r2SCAN+rVV10 run on PdSe2 (P21/c, #14), -1% biaxial strain in the (001) plane finished: computed min. direct gap = 0.734 eV
r2SCAN run on KInO2 (P-3m1, #164) finished: computed min. direct gap = 2.941 eV
HSE06 run on Rb2CaCl2Br2 (I4/mmm, #139) finished: computed min. direct gap = 5.691 eV
HSE06 run on ordered Mg0.25Zn0.75S (Amm2, #38) finished: computed min. direct gap = 3.516 eV; vs experimental value: Mg0.25Zn0.75S (alloy, P63mc): band gap 3.95 eV (film, 300 K, optical transmission)
HSE06 run on chalcopyrite CuInS2 (I-42d, #122), at 3 GPa finished: computed min. direct gap = 1.325 eV; vs experimental value: CuInS2 (chalcopyrite, I-42d) at ambient pressure: band gap 1.53 eV (300 K)
HSE06 run on BaNaAuF6 (C2, #5) finished: computed min. direct gap = 4.024 eV
r2SCAN+D3(BJ) run on CuAgS4O10 (P-1), on the lattice of CuAgSe4O10 finished: computed min. direct gap = 0.458 eV
N12 run on CsYRuH6 (F-43m, #216) finished: computed min. direct gap = 1.873 eV
HSE06 run on Rb2ZnO2 (Ibam) finished: computed min. direct gap = 3.475 eV
r2SCAN run on TiRuAl2 (F-43m, #216), +1.2% biaxial strain in the (001) plane finished: computed min. direct gap = 0.627 eV
GW (G0W0 from r2SCAN) run on spinel MgAl2Se4 finished: computed min. direct gap = 3.041 eV
BEEF-vdW run on Cd6ZnSe7 (R3m), on the lattice of Cd6ZnS7 finished: computed min. direct gap = 0.921 eV